First-principles data

double perovskite Ba2MgWO6 [Fm-3m] by r2SCAN -> frequency of the highest optical mode at q = 0 neglecting LO–TO splitting 811 cm-1, position of the strongest Raman peak between 120 and 400 cm⁻¹ 122 cm-1, Raman scattering efficiency of the strongest peak in the 120–400 cm⁻¹ range 128.8 10⁻⁹ per cm and steradian, total Raman dS/dΩ (non-LO modes, 120–400 cm⁻¹) 128.8 10⁻⁹ per cm and steradian, peak area of the strongest Raman mode in the 120–400 cm⁻¹ region normalized to the area of the entire spectrum 23 %; vs observed: highest zone-centre phonon = 812 cm⁻¹ (powder, Raman)
ScTiB4 [P6/mmm] by r2SCAN -> frequency of the highest optical mode at q = 0 neglecting LO–TO splitting 860 cm-1, lowest optical phonon frequency 282 cm-1, RMS phonon frequency 532 cm-1